monoclinic C5H5Cl3Ti (P2_1/m), at 0.5 gigapascals
functional: PET-OMat-S+D3(BJ) (machine-learned potential)
V/N: 13.4 Å³ per atom
measured: C5H5Cl3Ti (P21/m) at ambient pressure: volume 14.71 Å³/atom (296 K, diffraction)

Ga5AlN2Sb4 (C2)
functional: PET-MAD-S 1.6 (machine-learned potential)
arithmetic mean of the Voigt and Reuss shear moduli: 40.09 GPa
VRH-averaged elastic modulus E: 101.2 GPa
Hill-averaged Poisson ratio: 0.263
longitudinal sound velocity vl (polycrystalline): 4.627 km/s
transverse wave speed cT in a polycrystalline solid: 2.625 km/s
elastic-constant Debye temperature TD: 314.0 K

rhombohedral PbSb3 (R-3m)
functional: r2SCAN
density of states within about 0.2 eV of the Fermi energy: 0.339 states/eV per atom

orthorhombic Ni2PdAgIn2 (Amm2)
functional: r2SCAN
mass per unit volume: 8.695 g/cm3
⟨dNN⟩: 2.567 angstrom
lattice parameter a: 4.343 angstrom
lattice constant b: 5.574 angstrom
cell parameter along the c axis: 8.856 angstrom
Pd-site bond length averaged over the 10 nearest neighbours: 2.818 angstrom